At the optB86b-vdW level, tetragonal SrCu2O2 [I4_1/amd] shows a theoretical band-gap energy of 1.9 eV. In the lab, SrCu2O2 (I41/amd) shows a band gap of 3.34 eV (polycrystal, spectroscopic ellipsometry).
At the HSE06 hybrid DFT level, trigonal LaTiSbO6 [P312] shows a theoretical band-gap energy of 4.7 eV.
According to HSE06 hybrid DFT, Ba5Hg3O [P4/mmm] has a theoretical band-gap energy of 0.0 eV.
According to HSE06 hybrid DFT, Cu15Mg6Cd4Sb5O30 [P-1] has a theoretical band-gap energy of 1.8 eV.
According to HSE06 hybrid DFT, rhombohedral CoAlSi2Te6 [R3] has a theoretical band-gap energy of 1.6 eV.
At the HSE06 hybrid DFT level, trigonal GdW3(N3)24 [P3] shows a theoretical band-gap energy of 1.0 eV.
At the DD-r2SCANH with spin-orbit coupling level, rhombohedral Ba2Sr2Ga2TiTeO12 [R-3m] shows a theoretical band-gap energy of 3.5 eV.
According to HSE06 hybrid DFT, rhombohedral ordered InTe0.5S0.5 [R3m] has a theoretical band-gap energy of 0.9 eV.
At the HSE06+D3 level, monoclinic ordered W0.5Mo0.5Se2 [Pm] shows a theoretical band-gap energy of 1.2 eV. In the lab, W0.5Mo0.5Se2 (monolayer, P63/mmc) shows an optical gap of 1.57 eV (monolayer, 300 K, photoluminescence).
According to HSE06 hybrid DFT, monoclinic Li2Sn3O7 [C2] has a theoretical band-gap energy of 3.5 eV.
According to r2SCAN+rVV10, orthorhombic Sr2Ca2GeTe2 [Fdd2] has a theoretical band-gap energy of 1.3 eV.
According to HSE06 hybrid DFT, orthorhombic SiC [Pnma] has a theoretical band-gap energy of 3.3 eV. Experiment gives SiC (6H, P63mc) a band gap of 3.03 eV.